First-principles data

[HSEsol] monoclinic GaHTe2 (space group #9): computed band gap = 1.61 eV
[HSEsol] hexagonal CsPbBr3 (space group #194): computed band gap = 3.37 eV
[DFT-PBEsol] tetragonal GaMo2O6 (space group #136): computed band gap = 0.00 eV
[DFT (r2SCAN)] Mn3Rh (space group Cmcm): computed band gap = 0.00 eV
[DFT (r2SCAN)] tetragonal Na7O2Cl3 (space group #139): computed band gap = 2.70 eV
[r2SCAN+rVV10] monoclinic LiNb(AsO4)2 (space group #12): computed band gap = 1.87 eV
[r2SCAN+rVV10] Rb4Tl4BaO5 (space group I4/m): computed band gap = 0.00 eV
[DFT-PBE] tetragonal BeB2C2 (space group #122): computed band gap = 1.95 eV
[DFT-PBE] cubic Ce3Sn (space group #221): computed band gap = 0.00 eV; vs observed: band gap = 0 eV (a metal, no gap)
[r2SCAN+rVV10] Na3BiZnS4 (space group R3m): computed band gap = 1.64 eV
[DFT-PBE] orthorhombic TmCoIrB2 (space group #43) (remark: 4f levels left out): computed band gap = 0.00 eV
[DFT (r2SCAN)] InOF (space group F-43m): computed band gap = 2.28 eV
[hybrid DFT (HSE06)] orthorhombic TaBrCl4 (space group #59): computed band gap = 4.01 eV
[r2SCAN+rVV10] C2ONBr (space group P-1): computed band gap = 3.13 eV
[hybrid DFT (HSE06)] hexagonal LuMgO2F (space group #194): computed band gap = 5.22 eV
[G0W0 with spin-orbit coupling] tetragonal Sr2LuF7 (space group #107): computed band gap = 9.89 eV